Simulation summary

- orthorhombic perovskite SmScO₃, using the r²SCAN-relaxed structure: an optimally tuned hybrid (remark: 4f levels left out) theoretical smallest direct gap 6.92 eV [observed: SmScO3 (Pnma): band gap 5.55 eV (film, ellipsometry)]
- alpha-KHF₂ (I4/mcm, tetragonal): r²SCAN0 mean atomic volume 13 Å³/atom [observed: volume 13.68 Å³/atom (diffraction)]
- SbSeI (Pnma, orthorhombic): BLYP (remark: it relaxed far from the starting structure; without LO-TO splitting) highest optical phonon frequency at Γ 213 cm^-1 [observed: SbSeI (Pnma): highest zone-centre phonon 206 cm⁻¹ (film, Raman scattering)]
- NaV₂O₄ (C2/c, monoclinic): revTPSS mean atomic volume 12 Å³/atom [observed: volume 11.58 Å³/atom (293 K, diffraction)]
- α-BiFeO₃: LDA unit-cell parameter a 5.482 Å, lattice constant c 13.350 Å [observed: a = 5.58, c = 13.874 Å (rhombohedral R3c, powder, XRD Rietveld)]
- RbCuZrS₃ (Cmcm, orthorhombic): HSEsol unit-cell parameter a 3.730 Å, lattice parameter b 14.576 Å, lattice constant c 9.717 Å [observed: a = 3.76 Å (single crystal, 293 K, single-crystal X-ray diffraction, on the paper's own axes)]
- C (Fd-3m, cubic): r²SCAN+D3 (remark: of the electrons alone, at long wavelengths) RI 2.40, birefringence magnitude 0.000 [observed: refractive index 2.42 (diamond, visible light); C (graphite, P63/mmc): size of the birefringence 0.5 (single crystal)]
- rhodochrosite (MnCO₃) (R-3c, rhombohedral): HSE06, Reuss's bound, as under hydrostatic pressure bulk modulus B 102 GPa [observed: bulk modulus 108 GPa (compression equation of state)]